Fe9Ga (P4/m), (312) surface / r2SCAN meta-GGA / surface energy: 2.44 J/m2
VNi5 (P2/m), (11-1) surface / r2SCAN meta-GGA / surface energy: 2.19 J/m2
B2 O6 Sn1 Zn1 (R3̄, no. 148) / G0W0@r2SCAN / calculated band gap by G0W0: 6.12 eV
ZnSe (Pnnm) / HSE06 hybrid DFT / calculated band gap: 2.52 eV; vs measured: ZnSe (sphalerite, F-43m): band gap = 2.58 eV (at Γ)
Hg4Ge23 (Pm-3n), (211) surface / r2SCAN meta-GGA (remark: may be polar) / surface energy: 0.89 J/m2
Au4 Na1 Y2 (I4/mmm, no. 139), (001) face / r2SCAN meta-GGA / surface energy: 0.52 J/m2
Al1 B26 C6 Mg1 N20 Na1 (P312, no. 149) / r2SCAN meta-GGA / bulk modulus: 121 GPa
NbRh3Ga2 (P4/mmm) / r2SCAN meta-GGA / shear modulus: 104 GPa / Young's modulus: 270 GPa
Li1 O4 Pt1 Rh1 (P2₁/m, no. 11) / r2SCAN meta-GGA / bulk modulus: 120 GPa
Ag12 Au21 Pd1 Pt2 (P3̄m1, no. 164) / r2SCAN meta-GGA / density: 15.92 g/cm³ / energy above competing phases: 27 meV/atom / cohesive energy: 3.43 eV/atom / states at Fermi level: 0.28 per eV per atom
Ra2Hf6N9 (P-31m) / r2SCAN meta-GGA / bulk modulus: 152 GPa
Al1 Cu1 I4 (I4̄, no. 82), hydrogen interstitial (Hᵢ) / r2SCAN, against HSE06's band edges / defect's donor level, below the conduction-band bottom: 2.61 eV / defect's acceptor level, above the valence-band top: 1.82 eV / defect's deepest level, from the nearer band edge: 1.82 eV / formation energy of interstitial H⁺ at the valence-band top: 0.87 eV
Mg3AsI3 (P-3m1) / r2SCAN meta-GGA / volume: 31.0 Å³/atom
Co24 Pt5 (I4̄3m, no. 217) / r2SCAN meta-GGA / formation energy: -0.04 eV/atom
Pd2 Pt1 Zr1 (Cmcm, no. 63), (010) face / r2SCAN meta-GGA / surface energy: 2.03 J/m2
D88 Zr₅Si₃, (0001) face / r2SCAN meta-GGA / work function: 3.24 eV
Ge1 La3 Te2 (Fddd, no. 70) / r2SCAN+D4 / density: 6.23 g/cm³ / energy above competing phases: -21 meV/atom / states at Fermi level: 0.37 per eV per atom
C1 I2 Pr2 (P3̄m1, no. 164) / rev-vdW-DF2 / density: 6.04 g/cm³ / energy above competing phases: 132 meV/atom
Cl1 F35 H1 P7 (Amm2, no. 38) / r2SCAN meta-GGA / electronic permittivity by r2SCAN: 1.78
Cr2 O9 Te3 (P6₃/m, no. 176) / HSE06 hybrid DFT / calculated band gap: 4.38 eV
Ru1 Zn1 (P4/nmm, no. 129), (001) face / DFT-LDA / work function: 3.58 eV
C2 Mo2 O2 W1 (R3̄m, no. 166), (112̄0) face / GGA-PBEsol / surface energy: 3.19 J/m2
YPt (P63/mmc) / GGA-PBEsol / density: 10.31 g/cm³ / energy above competing phases: 72 meV/atom / states at Fermi level: 0.43 per eV per atom
Hf1 N2 Zn1 (P3m1, no. 156) / a calculation of effective masses (r2SCAN on HSE06's structure, without spin-orbit coupling) / holes' distance to the next band at their edge: 0.00 eV
rock-salt MnO / r2SCAN+rVV10 / formation energy: -1.92 eV/atom; vs measured: formation enthalpy = -385.2 kJ/mol, or -1.996 eV/atom (powder, tabulated thermochemical value)
Al1 Ir5 Ta4 (P2/m, no. 10) / r2SCAN meta-GGA / bulk modulus: 282 GPa
Mg1 O7 Sn3 (P1̄, no. 2) / HSE06 hybrid DFT / formation energy: -1.85 eV/atom
BaLaPd4Ge2Si2 (P4/mmm), (001) surface, another cut / r2SCAN meta-GGA / surface energy: 0.85 J/m2
Au1 Hg1 Pd2 (P4/mmm, no. 123) / r2SCAN meta-GGA / volume: 16.8 Å³/atom
O3 Rb1 W1 (P6₃/mmc, no. 194) / r2SCAN+rVV10 / formation energy: -2.21 eV/atom
Cs2 Li1 Se6 Y3 (P321, no. 150) / HSE06 hybrid DFT / calculated least direct gap: 3.20 eV
Mg11 S16 Ti1 Zn4 (P1, no. 1) / r2SCAN meta-GGA / formation energy: -1.43 eV/atom